DFT results

| compound | space group | system | theory | remark | result | measured |
|---|---|---|---|---|---|---|
| tetragonal Ca2Au2Pb | No. 127 | (100) facet, t_film = 7.9 Å | PBEsol+D3(BJ) | - | WF 3.2 eV | - |
| Ge2SiN4 | I-42d | - | PBEsol | doubtful: it includes the strain energy of another functional's geometry | ΔHf -0.6 eV per atom | - |
| NiTe2 | C2/m | under -0.75% of biaxial strain in the (10-10) plane | LDA | - | D(E) averaged from about 0.4 eV below to about 0.4 eV above EF 0.528 states/eV per atom | - |
| cubic elemental iron | No. 225 | (001) facet, t_film = 5.5 Å | PBEsol | - | net magnetization 2.5 μB/atom | - |
| chalcopyrite CuInSe2 | I-42d | neutral In interstitial, 32-atom cell | PBEsol | - | largest atomic shift in the host crystal 1.158 Å | - |
| NaLaCd4P4 | P2/m | (100) surface, 7.0 Å film | PBEsol | - | surface formation energy 0.5 J m⁻² | - |
| Janus SnSSe | No. 156 | freestanding sheet, 3-layer | optB88-vdW | doubtful | ionization potential (IP) 6.6 eV | - |
| ilmenite-type MnNiO3 | - | Si_Ni, 1 out of 8 | PBEsol | - | net spin magnetisation per cell 12 μ_B; highest spin moment of any atom 2.959 μ_B | - |
| AuZnGa | P-62m | (10-10) surface, 18.8 Å film | PBEsol | - | D(E) averaged from about 0.2 eV below to about 0.2 eV above EF 0.344 states/eV per atom | - |
| orthorhombic TaMo2ReS8 | No. 25 | Br_S (next to 1 Mo and 2 Ta), 1 out of 16 | rev-vdW-DF2 | - | ΔE_sub 0.2 eV | - |
| trigonal In2CO | No. 156 | - | SevenNet-l3i5 (machine-learned potential) | - | elastic constant C44 41.54 GPa | - |
| orthorhombic HfNbB4 | No. 71 | - | PBEsol | - | average volume per atom 9 Å³ per atom | - |
| cubic dimagnesium silicide | No. 225 | (110) facet, t_film = 4.5 Å | PBEsol | doubtful: it includes the strain energy of another functional's geometry | surface formation energy 0.8 J m⁻² | - |
| monoclinic TaMoO4 | No. 14 | (001) facet, t_film = 5.0 Å | r2SCAN | - | D(E) averaged from about 0.2 eV below to about 0.2 eV above EF 0.506 states/eV per atom | - |
| monoclinic Ag3SnP7 | No. 11 | (010) facet, t_film = 16.5 Å | HSE06@PBE | - | E_vac − E_CBM 4.8 eV | - |
| orthorhombic InGaAlAsSb2 | No. 21 | - | r2SCAN | - | average volume per atom 23 Å³ per atom | - |
| TiMoN | I-4m2 | - | MACE-MPA-0 (machine-learned potential) | - | Hill shear modulus 82.47 GPa; modulus of elasticity (Hill average) 217.6 GPa; elastic constant C11 439.4 GPa; elastic constant C12 173.5 GPa; elastic constant C13 163.4 GPa; elastic constant C33 173.7 GPa | - |
| orthorhombic TiNiSi2 | No. 47 | Zn_Ni, 1 out of 8 | AM05 | - | D(E) averaged from about 0.4 eV below to about 0.4 eV above EF 0.467 states/eV per atom | - |
| LaY7O8H8 | P4mm | - | MACE-MPA-0 (machine-learned potential) | - | average volume per atom 13 Å³ per atom | - |
| 1T-SnSe2 | P-3m1 | sheet, 1 layer | LDA | - | E_vac − E_CBM 5.5 eV | SnSe2 (P-3m1): electron affinity 5.18 eV (n-type) |
| rhombohedral CsCd4As3 | No. 166 | (11-20) facet, t_film = 4.5 Å | r2SCAN | - | ionization potential (IP) 3.8 eV | - |
| cubic ordered Ba0.5Ca0.5RuO3 | No. 225 | - | r2SCAN | - | average volume per atom 12 Å³ per atom | - |
| MgZn3O4 | Pmm2 | under -1% of biaxial strain in the (001) plane | HSE06@PBE | - | computed largest energy gap near the Fermi level 2.997 eV; computed highest occupied to lowest unoccupied eigenvalue gap 2.997 eV | Mg0.25Zn0.75O (alloy, wurtzite, P63mc): band gap 3.8 eV (film, 300 K, optical absorption) |
| orthorhombic ordered Ge1.5Si1.5N4 | No. 44 | Ga_Ge (6-fold site), 1 out of 6 | PBE | - | lattice constant a 5.706 Å; length of lattice vector b 5.690 Å; c-axis length 8.076 Å; doped-site bond distance d_avg, averaged over the 6 nearest neighbours 2.031 Å; ΔV_atom/V_atom 0.460 % | - |